Calculated properties

BiInS3 (R3m) by r2SCAN+D3(BJ) → ΔEf -0.65 eV per atom
rhombohedral NaLuTe2 (R-3m, #166) by HSE06 → calculated E_gap 1.96 eV
tetragonal FrRb2TaTe4 (I-42m, #121) by GGA-PBEsol → hole conductivity effective mass (directional harmonic mean) 0.804 m_e
rhombohedral Cr4TiC5 (R-3m, #166) by r2SCAN+rVV10 (remark: doubtful: it includes the strain energy of another functional's geometry) → ΔEf -0.18 eV per atom
Na2Sb2SeS3 (R-3m) by PET-OMAD-S (machine-learned potential) → atomic volume 23.2 A^3/atom
tetragonal Ag3CuAl4Te8 (P-4, #81) by GGA-PBEsol → hole conductivity effective mass (directional harmonic mean) 0.241 m_e
tetragonal ordered Ba0.5Ca0.5MoO4 (I-4, #82) by GGA-PBEsol (remark: doubtful) → effective mass of electrons 2.24 m_e
tetragonal Y2PdMn3Sn4 (P-4m2, #115) by GGA-PBEsol → B0 79 GPa
monoclinic C3H5N5 (P21/c, #14) by HSE06+D3(BJ) → atomic volume 9.1 A^3/atom; vs expt.: volume = 9.01 Å³/atom (298 K, diffraction)
LiAlO2 (P63/mmc), at 12 GPa by GGA-PBEsol → atomic volume 9.1 A^3/atom; vs expt.: LiAlO2 (P41212) at ambient pressure: volume = 10.43 Å³/atom (345 K, diffraction)
orthorhombic CoAlY (Pnma, #62) by r²SCAN → mean density of states in a window of roughly ±0.4 eV centred on EF 0.685 states/eV per atom
orthorhombic NbMoSi (Pnma, #62), under 15 GPa by r²SCAN → atomic volume 14.6 A^3/atom